DFT results

Formula  Symmetry  Case  Functional  Remark  Result  lab value
HfFePd6  P4/mmm  -  PET-OMat-S (machine-learned potential)  not the ground state  formation energy per atom -0.5 eV atom⁻¹  -
ZrGaMg2  I4/mmm  -  PET-OMAD-S (machine-learned potential)  -  V/N 20 Å³ per atom  -
HgBr  I4/mmm  -  HSE06+D3  -  density 7.301 g/cc; mean nearest-neighbour distance 2.556 Å; cell parameter a 4.761 Å; lattice constant c 11.26 Å; Br-site bond distance averaged over the first neighbor shell 2.556 Å  density 7.51 g/cm³, a = 4.65, c = 11.1 Å (diffraction)
Sn2HfS6  -  2D form, lattice fixed to that of Sn2PtS6  DFT (PBEsol)  without LO-TO splitting  highest Γ-point phonon frequency 351 1/cm  -